At the WC level, C15 NbCr2 (space group Fd-3m) (+1.2% uniaxial strain along [110]) shows a near-Fermi-level density of states (DOS, window half-width ≈ 0.2 eV) of 1.173 states/eV per atom. According to LDA, Ga5AsSb4 (space group R3m) has a near-Fermi-level density of states (DOS, window half-width ≈ 0.2 eV) of 0.034 states/eV per atom. At the OFR2 level, NbC (space group P-6m2, #187) shows a near-Fermi-level density of states (DOS, window half-width ≈ 0.2 eV) of 0.829 states/eV per atom and a Fermi velocity averaged over the Fermi surface of 3.614 10⁵ m/s. According to HSE06, AlHf2Si2 (space group Immm, #71) has a near-Fermi-level density of states (DOS, window half-width ≈ 0.2 eV) of 0.328 states/eV per atom, a G_VRH of 88.97 GPa, an E_Hill of 222.0 GPa, a VRH Poisson's ratio of 0.248, a longitudinal wave velocity of the polycrystalline aggregate of 5.501 km s⁻¹ and a S-wave velocity of the polycrystalline material of 3.186 km s⁻¹. According to HSE06, InPdAu2Sb (space group P3m1, #156) has a near-Fermi-level density of states (DOS, window half-width ≈ 0.2 eV) of 0.329 states/eV per atom. According to r²SCAN+D3(BJ), InAl3N2As2 (space group Cm) (on the lattice of GaAl3N2As2) has a near-Fermi-level density of states (DOS, window half-width ≈ 0.2 eV) of 0.030 states/eV per atom. At the OFR2 level, SnCuRuTi (space group I-4m2, #119) (fixed TiRuIrSn cell) shows a near-Fermi-level density of states (DOS, window half-width ≈ 0.2 eV) of 0.977 states/eV per atom and a Fermi velocity averaged over the Fermi surface of 1.794 10⁵ m/s. According to WC, Pb3Sn3Si2 (space group P3m1, #156) (ε_biax = +0.5% in the (0001) plane) has a near-Fermi-level density of states (DOS, window half-width ≈ 0.2 eV) of 0.222 states/eV per atom. At the GGA-PBEsol level, GaCuPdBa (space group R3m, #160) (ε_biax = -1.5% in the (0001) plane) shows a near-Fermi-level density of states (DOS, window half-width ≈ 0.2 eV) of 0.629 states/eV per atom, a Fermi velocity averaged over the Fermi surface of 5.102 10⁵ m/s and an avg. in-plane stress (+ = tension) of -2.385 GPa. At the MS2 level, CuAg2Pt (space group Cmmm, #65) shows a near-Fermi-level density of states (DOS, window half-width ≈ 0.2 eV) of 0.329 states/eV per atom and a Fermi velocity averaged over the Fermi surface of 8.036 10⁵ m/s. According to LAK, L10 NiFe (space group P4/mmm) (+1.5% biaxial strain in the (110) plane) has a near-Fermi-level density of states (DOS, window half-width ≈ 0.2 eV) of 0.668 states/eV per atom, a spin polarisation near the Fermi level of -63.72 %, a largest local magnetic moment (spin contribution) of 3.085 μ_B, a strain-induced change in total energy of 2.442 meV atom⁻¹ and an avg. in-plane stress (+ = tension) of 2.187 GPa. In the lab, unstrained NiFe (alloy, Fm-3m) shows an ordered moment of 2.6 μB (for Fe, neutron diffuse scattering). At the GGA-PBEsol level, ZnCuYMg (space group F-43m, #216) (fixed MgScCuZn cell) shows a near-Fermi-level density of states (DOS, window half-width ≈ 0.2 eV) of 0.462 states/eV per atom and a Fermi velocity averaged over the Fermi surface of 5.282 10⁵ m/s. At the r²SCAN level, Zn3Ti (space group P63/mmc, #194) (fixed ZrZn3 cell) shows a near-Fermi-level density of states (DOS, window half-width ≈ 0.2 eV) of 0.561 states/eV per atom. According to mBEEF, Ga2NAs (space group R3m, #160) has a near-Fermi-level density of states (DOS, window half-width ≈ 0.2 eV) of 0.113 states/eV per atom. At the optB88-vdW level, Mo7Ta (space group I4/mmm, #139) shows a near-Fermi-level density of states (DOS, window half-width ≈ 0.2 eV) of 0.583 states/eV per atom. At the r²SCAN+SOC level, In5Cu (space group P-3m1) shows a near-Fermi-level density of states (DOS, window half-width ≈ 0.2 eV) of 0.415 states/eV per atom. At the GGA-PBEsol level, CuNbHf (space group P4/nmm, #129) shows a near-Fermi-level density of states (DOS, window half-width ≈ 0.2 eV) of 0.796 states/eV per atom, a G_VRH of 58.98 GPa, an E_Hill of 156.5 GPa, a C11 of 214.8 GPa, a C12 of 109.6 GPa and a C13 of 117.1 GPa. According to GFN1-xTB (tight binding), SnGe5C2 (space group Cmm2, #35) (P = 8 GPa) (remark: doubtful: it relaxed to a cell whose proportions differ from the given one's by over 8%) has a near-Fermi-level density of states (DOS, window half-width ≈ 0.2 eV) of 0.199 states/eV per atom. At the HSE06 level, PdAuIn (space group Imma) shows a near-Fermi-level density of states (DOS, window half-width ≈ 0.2 eV) of 0.193 states/eV per atom, a G_VRH of 38.12 GPa, an E_Hill of 101.4 GPa, a VRH Poisson's ratio of 0.330, a longitudinal wave velocity of the polycrystalline aggregate of 3.681 km s⁻¹ and a S-wave velocity of the polycrystalline material of 1.855 km s⁻¹. According to GGA-PBEsol, PbO2 (space group I41/amd, #141) has a near-Fermi-level density of states (DOS, window half-width ≈ 0.2 eV) of 0.517 states/eV per atom and a ΔE (vs. Pnnm phase) of 63.35 meV atom⁻¹. According to GGA-PBEsol, MoPd2 (space group I4/mmm) (on the lattice of TaPd2) has a near-Fermi-level density of states (DOS, window half-width ≈ 0.2 eV) of 0.941 states/eV per atom, a Fermi velocity averaged over the Fermi surface of 1.902 10⁵ m/s, a ħω_p (directional average) of 2.584 eV, an in-plane Drude plasma frequency of 2.391 eV, a ħω_p,c of 2.932 eV and a directionally averaged resistivity–mean free path product of 20.15 10⁻¹⁶ Ω m². At the LDA level, Ga3RhZr3Ge2 (space group P-62m, #189) shows a near-Fermi-level density of states (DOS, window half-width ≈ 0.2 eV) of 0.763 states/eV per atom. According to HSE06, Zr2As (space group I4/mmm, #139) (ε_[001] = +2%, uniaxial) has a near-Fermi-level density of states (DOS, window half-width ≈ 0.2 eV) of 0.460 states/eV per atom, a strain-induced change in total energy of 5.081 meV atom⁻¹ and a uniaxial stress (+ tensile, − compressive) of 4.370 GPa. According to GGA-PBEsol, CaMgPb (space group P4/nmm) (at 2 GPa) has a near-Fermi-level density of states (DOS, window half-width ≈ 0.2 eV) of 0.207 states/eV per atom. According to r²SCAN, InBSb2 (space group P-4m2, #115) (ε_[001] = -0.8%, uniaxial) has a near-Fermi-level density of states (DOS, window half-width ≈ 0.2 eV) of 0.075 states/eV per atom, a strain-induced change in total energy of 0.438 meV atom⁻¹ and a uniaxial stress (+ tensile, − compressive) of -0.689 GPa. According to HSEsol, ZnBaGe (space group P63/mmc, #194) (ε_biax = +0.8% in the (0001) plane) has a near-Fermi-level density of states (DOS, window half-width ≈ 0.2 eV) of 0.111 states/eV per atom, a strain-induced change in total energy of 1.063 meV atom⁻¹ and an avg. in-plane stress (+ = tension) of 0.852 GPa. At the WC level, CuPt2W (space group P4/mmm, #123) shows a near-Fermi-level density of states (DOS, window half-width ≈ 0.2 eV) of 0.460 states/eV per atom and a Fermi velocity averaged over the Fermi surface of 5.511 10⁵ m/s. According to rVV10, ZnSbP (space group P3m1, #156) (fixed HgSbP cell) has a near-Fermi-level density of states (DOS, window half-width ≈ 0.2 eV) of 0.220 states/eV per atom and a Fermi velocity averaged over the Fermi surface of 4.864 10⁵ m/s. At the r²SCAN level, GaPt3Ti2 (space group P4/mmm, #123) (remark: doubtful) shows a near-Fermi-level density of states (DOS, window half-width ≈ 0.2 eV) of 0.894 states/eV per atom. According to LDA, Ag2Cu3Ni (space group P-3m1, #164) (ε_[0001] = -1%, uniaxial) has a near-Fermi-level density of states (DOS, window half-width ≈ 0.2 eV) of 0.473 states/eV per atom. According to SOGGA, AgNiBa2N (space group P4/mmm, #123) has a near-Fermi-level density of states (DOS, window half-width ≈ 0.2 eV) of 0.498 states/eV per atom. At the HSE06 level, CdCaGe (space group P4/nmm, #129) (fixed CaMgGe cell) shows a near-Fermi-level density of states (DOS, window half-width ≈ 0.2 eV) of 0.135 states/eV per atom.